Task: estimate the MACE-MPA-0 (machine-learned potential) result for Al4BiAs2Sb (11-20) (R3m, No. 160) (10.7 Å film).
Answer: E_surf 0.46 J/m^2

Q: What does PBE give for ZrGeSi4N8 (Pm) (remark: doubtful: the cell and its end members may not have kept one structure)?
A: The ΔH_mix relative to GeSi2N4 (Pm) and ZrSi2N4 (Pm) is 19.54 meV atom⁻¹.

Q: What does BLYP give for Na3AgSb4Se7S (Cm, No. 8) (remark: doubtful: it includes the strain energy of another functional's geometry)?
A: The heat of formation is -0.48 eV atom⁻¹.

Task: estimate the PBE result for B_Si (6-fold site) in Ge3Si3N8 (Imm2, No. 44) (1 in 6).
Answer: calculated maximum gap around the Fermi energy 1.426 eV and calculated energy separation between the highest filled and lowest empty states 0.000 eV

Q: What does LAK give for SnPbSi4C5Ge (Cm, No. 8)?
A: The density of states N(E) averaged over approximately EF ± 0.4 eV is 0.120 states/eV per atom.

Q: What does LDA give for the (100) surface of TaNO (C2/m) (18.7 Å film)?
A: The IP is 6.97 eV.

Q: What does PBEsol give for the (010) surface of alpha-V2O5 (Pmmn) (17.3 Å film)?
A: The E_surf is 0.70 J/m^2.

Task: estimate the PBEsol result for CoPt3Ni2 (P4/mmm).
Answer: min. optical phonon freq. at Γ (imag. as negative) 70.94 cm^-1

Q: What does PET-MAD-S 1.6 (machine-learned potential) give for LaTiSi2 (Pmc21)?
A: The min. optical phonon freq. at Γ (imag. as negative) is 73.54 cm^-1.

Q: What does LAK give for the (110) surface of AlN (F-43m) (12.4 Å film)?
A: The calculated energy gap is 3.25 eV.
Experiment gives bulk AlN (zinc blende, F-43m) a band gap of 5.34 eV (indirect).

Task: estimate the PBE+D3(BJ) result for neutral V_S (3-fold site) in P4S3Se3 (Cm, No. 8) (30-atom cell).
Answer: average outward relaxation of the first-neighbor shell around the defect 0.009 angstrom and displacement d_max of the most displaced host atom 0.134 angstrom

Task: estimate the PBE result for the (110) surface of TiWSi4 (F222) (4.0 Å film).
Answer: WF 4.33 eV

Task: estimate the LDA result for MgCdS2 (P4/mmm, No. 123).
Answer: volume 18.1 Å³ per atom

Q: What does SCAN give for the (100) surface of B3NP2 (Imm2) (6.0 Å film) (remark: doubtful: it includes the strain energy of another functional's geometry)?
A: The E_surf is 1.28 J/m^2.

Q: What does r2SCAN+rVV10 give for Ti2CN (P4/mmm, No. 123)?
A: The density of states N(E) averaged over approximately EF ± 0.4 eV is 0.300 states/eV per atom, the shear modulus (VRH average) is 213.9 GPa, the modulus of elasticity (Hill average) is 513.8 GPa, the ΔH_mix relative to TiN (Fm-3m) and TiC (Fm-3m) is -37.77 meV atom⁻¹, the Poisson's ratio (Voigt–Reuss–Hill average) is 0.201 and the longitudinal acoustic velocity (polycrystalline average) is 10.49 km s⁻¹.
Experimentally, Ti2CN (alloy, Fm-3m) has a Young's modulus of 430 GPa (sound velocity) and a Poisson's ratio of 0.17 (sound velocity).

Q: What does PBEsol give for chi-WCo3?
A: The length of lattice vector a is 5.046 angstrom and the lattice constant c is 4.044 angstrom.
Experimentally, it has a = 5.13 Å (hP8).

Q: What does PBE give for P substituting for C (next to 1 Nb and 5 Ta) in Ta3NbC4 (Cmmm) (1 in 16)?
A: The length of lattice vector a is 6.402 angstrom, the lattice parameter b is 9.037 angstrom, the lattice constant c is 3.198 angstrom, the average nearest-neighbor distance at the 6-coordinate dopant site is 2.430 angstrom and the relative change in volume per atom is 2.897 %.

Task: estimate the SCAN result for Mo_W in TiWRh2 (P4/mmm, No. 123) (25% Mo).
Answer: density of states N(E) averaged over approximately EF ± 0.4 eV 0.779 states/eV per atom

Task: estimate the PBEsol result for Ti_Ta in tantala (Cmmm, No. 65) (1 in 8) (remark: doubtful).
Answer: cell spin magnetic moment 0.185 μ_B and largest on-site spin moment 0.020 μ_B

Q: What does revPBE give for Y2CH2 (11-20) (P-3m1, No. 164) (5.4 Å film)?
A: The density of states N(E) averaged over approximately EF ± 0.2 eV is 0.246 states/eV per atom.

Q: What does PBEsol give for GeSc2Se2Te2 (100) (Imm2, No. 44) (8.4 Å film)?
A: The IP is 4.55 eV.

Task: estimate the PBE result for ScInN2 (Pmmn).
Answer: min. optical phonon freq. at Γ (imag. as negative) 106.7 cm^-1, one-third of the trace of the high-frequency dielectric tensor 9.441 and n∞ (orientational average) 3.073

Task: estimate the PBE result for K2PbPBr (Cmmm).
Answer: length of lattice vector a 6.775 angstrom, lattice parameter b 10.28 angstrom and mean bond length at the Br site for 6-fold coordination 3.260 angstrom

Task: estimate the SCAN result for CsRbAs2O4 (Pmc2_1, No. 26) (remark: doubtful: it includes the strain energy of another functional's geometry).
Answer: ΔH_mix relative to RbAsO2 (Pbcm) and CsAsO2 (Pbcm) 6.604 meV atom⁻¹

Q: What does PBEsol give for CoCu (001) (P2/m, No. 10) (14.2 Å film)?
A: The magnetic moment per atom is 0.83 Bohr magnetons per atom.

Q: What does PET-MAD-S 1.6 (machine-learned potential) give for F_S (site 2 of 3) in TiSn3S4Se4 (Cm, No. 8) (1 in 8)?
A: The substitution energy is -2.83 eV.

Q: What does PBEsol give for a film with its surfaces parallel to the (10-10) planes of gallium antimonide (about 8 Å thick, with P for the outermost Sb)?
A: The mean distance to the closest neighbouring atom is 2.418 angstrom, the thickness between the outermost atoms is 4.715 angstrom and the nearest-neighbor distance between a substituted site and the rest of the film is 2.277 angstrom.

Q: What does MACE-MPA-0 (machine-learned potential) give for CaMgSnPBr3 (Pmmm, No. 47) (remark: doubtful: the cell and its end members may not have kept one structure)?
A: The ΔH_mix relative to Mg2SnPBr3 (P4/mmm) and Ca2SnPBr3 (P4/mmm) is 4.980 meV atom⁻¹.

Q: What does PBEsol give for P_S (site 2 of 3) in MgHg4S5 (I-4m2, No. 119) (10% P) (remark: doubtful)?
A: The cell spin magnetic moment is 0.334 μ_B and the largest on-site spin moment is 0.069 μ_B.

Task: estimate the revPBE result for a film with its surfaces parallel to the (001) planes of metallic lead (about 7 Å thick, with Bi for the outermost Pb).
Answer: calculated energy gap 0.00 eV

Task: estimate the PBE result for PtPd2 (001) (I4/mmm, No. 139) (11.9 Å film).
Answer: E_surf 1.55 J/m^2

Q: What does PBE give for a neutral Be vacancy in BeZnSe2 (P3m1) (36-atom cell) (remark: doubtful: the moment doesn't fit the electron count, so bands are partly filled on this k-mesh)?
A: The cell spin magnetic moment is 0.594 μ_B and the largest on-site spin moment is 0.083 μ_B.